Computed values

| crystal | symmetry | case | experimental value | theory | calculated VBM–CBM gap [eV] |
|---|---|---|---|---|---|
| PbZn₂Te₃ | Imm2 | - | - | HSE06 | 1.5 |
| LaHgS2 | Pmma | - | - | HSE06 | 0.0 |
| ZnCdHg₂S₄ | I4̄ | - | - | CAM-B3LYP | 3.9 |
| BaSrHf₃S₈ | Cm | - | - | M08-HX | 4.9 |
| Ti3NbN4 | I4/mmm | - | - | HSE06 | 0.0 |
| CaMgVI₆ | P312 | - | - | vdW-DF2 | 1.5 |
| CaMg2CdO4 | Cmmm | - | - | v2-sregTM | 2.4 |
| InGa5Se5S | Cm | - | - | HSE06+D3(BJ) | 1.7 |
| Ti2Ru3Al | P4/mmm | +3.6% biaxial strain in the (001) plane, other dimensions held | - | PBEsol | 0.0 |
| GaBP₂ | P3m1 | under biaxial strain of +2.4% in the (101̄0) plane | - | sX-LDA | 0.3 |
| Cd4N2BrI | R-3m | on the lattice of Ca4N2BrI | - | HSE06 | 0.0 |
| Ga₇Al | Fm3̄m | - | - | LAK | 0.0 |
| Nb₃Ta₂Mo | Amm2 | - | - | SCAN+rVV10 | 0.0 |
| moganite (SiO₂) | C2/c | (010)-plane biaxial strain: +1.5%, cell clamped out of plane | unstrained SiO2 (quartz, P3121): band gap 9.0 eV (approximate) | PBEsol+D3 | 5.8 |
| Ga₄NP₂As | I4̄2m | sheared by +3.6% between the [110] and [001] axes | - | PBEsol | 0.6 |
| alpha-Ga2O3 | R-3c | -2.4% biaxial strain in the (10-10) plane | unstrained Ga2O3 (α, corundum, R-3c): band gap 5.1 eV | HSE06 | 4.9 |
| CdAlAsS | R3m | lattice parameters set to CdGaAsS values | - | SOGGA11-X | 3.8 |
| In₂Al₅As₄Sb₃ | R3m | - | - | LC-ωPBE | 4.8 |
| CdCN₂ | R3̄m | +1.5% [112̄0] uniaxial strain, lateral dimensions fixed | - | HISS | 4.2 |
| Mg2Hg2Se3Te | P3m1 | +2% biaxial strain in the (0001) plane, other dimensions held | - | HSE06 | 0.8 |
| Nb₄AuC₂S | P6̄m2 | - | - | BLYP | 0.0 |
| HfSi₄C₃Ge₂ | Cm | - | - | LDA | 0.0 |
| MgZnO₂ | Cmmm | (001)-plane biaxial strain: +1%, cell clamped out of plane | MgZnO2 (alloy, P63mc): band gap 4.5 eV (film) | HSE06 | 3.7 |
| Mg₂BeSe₃ | Cc | lattice parameters set to Mg₂BeS₃ values | - | r2SCAN | 3.2 |